DFT results

tetragonal Mn-Rh-Au compound Mn$_{2}$Rh$_{3}$Au$_{3}$ [No. 115]; DFT-PBEsol; atomic volume 15 Å³ per atom
rhombohedral ordered PbS$_{0.5}$Se$_{0.5}$ [No. 166], -0.75% (0001) biaxial strain; PET-MAD-S 1.6 (machine-learned potential); atomic volume 28 Å³ per atom
rhombohedral cadmium manganese telluride (Cd$_{3}$Mn$_{2}$Te$_{5}$) [No. 166], +1.5% [11-20] uniaxial strain; DFT-PBEsol (remark: not the ground state); atomic volume 25 Å³ per atom
tetragonal zirconium platinum nickel germanide (Zr$_{2}$PtNiGe$_{2}$) [No. 115]; SevenNet-l3i5+D3(BJ) (machine-learned potential); atomic volume 18 Å³ per atom
Nd2MnO4 [Fmmm]; rigid-ion Morse (force field) (remark: doubtful: it relaxed to a cell whose proportions differ from the given one's by over 8%); atomic volume 14 Å³ per atom
orthorhombic ordered Si$_{0.5}$Ge$_{0.5}$ [No. 44]; GFN1-xTB (tight binding); atomic volume 23 Å³ per atom
orthorhombic cadmium zinc tin oxide (CdZnSnO$_{4}$) [No. 51], +3% [001] uniaxial strain; DFT-PBEsol; atomic volume 13 Å³ per atom
monoclinic ordered Mg$_{0.25}$Hg$_{0.75}$S [No. 6]; SevenNet-0+D3(BJ) (machine-learned potential); atomic volume 25 Å³ per atom
MnRuCo2Pt2Ni2 [P4/mmm]; SevenNet-0 (machine-learned potential) (remark: doubtful: it relaxed to a cell whose proportions differ from the given one's by over 8%); atomic volume 13 Å³ per atom
monoclinic SrZnSi$_{2}$O$_{6}$ [No. 15]; SevenNet-0 (machine-learned potential); atomic volume 12 Å³ per atom
hexagonal magnesium zinc oxide (MgZn$_{2}$O$_{3}$) [No. 186]; DFT-PBEsol; atomic volume 12 Å³ per atom
tetragonal barium manganese antimonide (BaMnSb$_{2}$) [No. 139]; PET-OMat-S (machine-learned potential) (remark: not the ground state); atomic volume 31 Å³ per atom; vs measured: volume 31.22 Å³/atom (diffraction)
hexagonal Be-Ta-V-Ga compound Be$_{2}$TaVGa$_{2}$ [No. 187]; DFT-PBEsol; atomic volume 13 Å³ per atom
trigonal molybdenum tungsten aluminum nitride (MoWAl$_{2}$N$_{4}$) [No. 156], +1.5% [0001] uniaxial strain; DFT-PBEsol; atomic volume 11 Å³ per atom
Zr2TaNbN4 [P-6m2]; PET-OMat-S (machine-learned potential); atomic volume 11 Å³ per atom
tetragonal hafnium oxide (HfO$_{2}$) [No. 137]; DFT (LDA); atomic volume 11 Å³ per atom; vs measured: HfO2 (P21/c): volume 11.53 Å³/atom (diffraction)
rhombohedral bismuth ruthenium oxide (BiRuO$_{3}$) [No. 160]; DFT-PBEsol; atomic volume 13 Å³ per atom
hexagonal ZnSiN$_{2}$ [No. 187]; PBE+D3(BJ); atomic volume 12 Å³ per atom
CsCl-type AgMg; PET-OMat-S (machine-learned potential); atomic volume 19 Å³ per atom; vs measured: volume 16.85 Å³/atom (diffraction)
Hg2PbP2 [P-4m2], at 1.5 GPa; AM05; atomic volume 22 Å³ per atom
rhombohedral silver bismuth oxide (AgBiO$_{2}$) [No. 166], +1% (0001) biaxial strain; PBE+D3(BJ); atomic volume 19 Å³ per atom
hexagonal ZnSe; SevenNet-l3i5 (machine-learned potential); atomic volume 24 Å³ per atom; vs measured: volume 22.39 Å³/atom (diffraction)
orthorhombic tantalum niobium oxide (TaNbO$_{5}$) [No. 31], -0.5% [010] uniaxial strain; MACE-MPA-0 (machine-learned potential); atomic volume 14 Å³ per atom
tetragonal strontium ruthenium oxide (SrRuO$_{3}$) [No. 140]; DFT-PBE; atomic volume 12 Å³ per atom; vs measured: SrRuO3 (Pnma): volume 12.08 Å³/atom (diffraction)
L12 Fe$_{3}$Ga; DFT (r2SCAN); atomic volume 12 Å³ per atom; vs measured: volume 12.45 Å³/atom (diffraction)
hexagonal AlBN$_{2}$ [No. 187]; rev-vdW-DF2; atomic volume 12 Å³ per atom
TaWS2Se2 [P3m1], -4.5% biaxial strain in the (0001) plane; PBE+D3(BJ); atomic volume 18 Å³ per atom
rhombohedral ordered Ir$_{2}$Ge$_{0.5}$Si$_{0.5}$ [No. 166]; DFT-PBEsol; atomic volume 15 Å³ per atom
K2TaCl6 [Fm-3m], at 2 GPa; PET-OMAD-S (machine-learned potential); atomic volume 24 Å³ per atom; vs measured: K2TaCl6 (Fm-3m) at ambient pressure: volume 27.72 Å³/atom (293 K, diffraction)
NiAs-type PtSn; PET-OMAD-S (machine-learned potential); atomic volume 20 Å³ per atom; vs measured: volume 19.81 Å³/atom (diffraction)
monoclinic niobium oxide (Nb$_{2}$O$_{5}$) [No. 11], -1.2% [100] uniaxial strain; PBE+D3(BJ); atomic volume 13 Å³ per atom; vs measured: unstrained Nb2O5 (C2/c): volume 11.91 Å³/atom (diffraction)
AlInN2 [R3m], +2% biaxial strain in the (0001) plane; PET-OMAD-S (machine-learned potential); atomic volume 13 Å³ per atom